Calculated properties

| compound | symmetry | case | functional | remark | result | observed |
|---|---|---|---|---|---|---|
| GeSb₂Se₂Te₂ | #160 | - | rVV10 | - | a 4.226 Å; lattice constant c 40.65 Å | - |
| copper chromium iron sulfide CuCr₄FeS₈ | #216 | S-site P (PS) (next to 3 Cr and 1 Cu), with 12.5% phosphorus | PBEsol | not the ground state | a 9.703 Å; average bond length at the dopant site (4 nearest neighbors) 2.292 Å; relative variation of the volume per atom -0.441 % | - |
| GaAlInP3 | P3m1 | Zn substituting for Al, 1 in 4 | PBEsol | - | a 3.935 Å; lattice constant c 9.740 Å; average bond length at the dopant site (4 nearest neighbors) 2.363 Å; relative variation of the volume per atom -0.718 % | - |
| silver gallium aluminum oxide Ag₂GaAlO₄ | #164 | - | PBEsol | - | a 2.934 Å; lattice constant c 12.27 Å | - |
| WMoSe₂Te₂ | #156 | W-site Nb (NbW), 1 out of 4 | rev-vdW-DF2 | - | a 3.443 Å; lattice constant c 13.44 Å; average bond length at the dopant site (6 nearest neighbors) 2.674 Å; relative variation of the volume per atom 0.317 % | - |
| Sn₂GeSeTe₂ | #156 | - | PBEsol | - | a 4.260 Å; lattice constant c 10.66 Å | - |
| manganese distannide | #140 | Mn-site Mo (MoMn), with 12.5% molybdenum | PBE | - | a 6.653 Å; lattice constant c 5.412 Å; average bond length at the dopant site (10 nearest neighbors) 2.835 Å; relative variation of the volume per atom 1.225 % | - |
| Zn₅S₃Se₂ | #160 | - | PBEsol | - | a 3.862 Å; lattice constant c 47.46 Å; mass density 4.722 g/cm^3; mean NN distance 2.340 Å; minimum interatomic distance 2.312 Å | - |
| hafnium tin oxide HfSn₃O₈ | #65 | - | PBE | - | a 6.836 Å; b 6.856 Å; lattice constant c 6.482 Å; mass density 7.243 g/cm^3; mean NN distance 2.091 Å; minimum interatomic distance 2.089 Å | - |
| gold nickel oxide AuNiO₂ | #115 | - | PBEsol | - | a 2.918 Å; lattice constant c 11.08 Å | - |
| palladium diselenide | #205 | Se-site As (AsSe), 1 out of 16 | r2SCAN | - | a 6.225 Å; average bond length at the dopant site (4 nearest neighbors) 2.512 Å; relative variation of the volume per atom -0.580 % | - |
| intermetallic IrCuAl₄ | #166 | - | r2SCAN | - | a 4.097 Å; lattice constant c 20.23 Å | - |
| intermetallic Ti₂ReRu | #225 | - | PBE | - | a 6.196 Å; mass density 10.69 g/cm^3; mean NN distance 2.683 Å; minimum interatomic distance 2.683 Å | - |
| SnGeSb₂ | #160 | Sb-site Se (SeSb) (next to 1 Ge and 3 Sn), with 25% selenium | PBEsol | - | a 4.876 Å; lattice constant c 17.43 Å; average bond length at the dopant site (4 nearest neighbors) 2.741 Å; relative variation of the volume per atom -4.530 % | - |
| In2AlSb2As | P3m1 | - | PBEsol | - | a 4.427 Å; lattice constant c 10.85 Å; mass density 5.185 g/cm^3; mean NN distance 2.660 Å; minimum interatomic distance 2.630 Å | - |
| MgZnSe2 | P3m1 | - | PBEsol | - | a 4.086 Å; lattice constant c 6.710 Å | - |
| ReMoO6 | P4mm | - | PBE | - | a 5.343 Å; lattice constant c 3.858 Å | - |
| tin platinum sulfide SnPtS₄ | #156 | Sn-site Bi (BiSn) (site 1 of 2), 1 out of 6 | PBE+D3(BJ) | - | a 3.623 Å; lattice constant c 21.70 Å; average bond length at the dopant site (6 nearest neighbors) 2.707 Å; relative variation of the volume per atom 0.500 % | - |
| lithium osmate | #167 | - | PBEsol | - | a 5.091 Å; lattice constant c 13.00 Å; mass density 8.368 g/cm^3; mean NN distance 1.909 Å; minimum interatomic distance 1.903 Å | a = 5.064, c = 13.211 Å (300 K, neutron powder diffraction) |
| intermetallic LaGa₂ | #191 | - | PBEsol | - | a 4.273 Å; lattice constant c 4.379 Å | a = 4.33, c = 4.41 Å (AlB2 type (C32)) |
| SnSi₆C₇ | #160 | - | PBE | - | a 3.165 Å; lattice constant c 54.62 Å | - |
| Cu2ScGaO4 | P-3m1 | Hg substituting for Sc, 1 in 4 | PBE | - | a 3.161 Å; lattice constant c 11.64 Å; average bond length at the dopant site (6 nearest neighbors) 2.313 Å; relative variation of the volume per atom 2.412 % | - |
| intermetallic WCu | #129 | - | PBEsol | - | a 3.178 Å; lattice constant c 5.499 Å; mass density 14.80 g/cm^3; mean NN distance 2.570 Å; minimum interatomic distance 2.517 Å | - |
| potassium manganese vanadium oxide K₂MnV₂O₇ | #113 | vanadium-site Zr (Zr_V), 1 out of 4 | PBEsol | - | a 8.656 Å; lattice constant c 5.566 Å; average bond length at the dopant site (4 nearest neighbors) 1.961 Å; relative variation of the volume per atom 3.734 % | - |